We ran PET-OMat-S (machine-learned potential) on NiCo$_{3}$Si$_{8}$ (space group R$\bar{3}$m) (+2% biaxial strain in the (10-10) plane) and found that its V/N is 13.2 Å³/atom.
We ran r²SCAN on wurtzite InP (space group P63mc) (remark: without LO-TO splitting) and found that its highest phonon wavenumber at q = 0 (without LO–TO splitting) is 332 cm-1. When InP (zinc blende (B3), F-43m) is measured, the highest zone-centre phonon is 306.9 cm⁻¹ (confocal micro-Raman).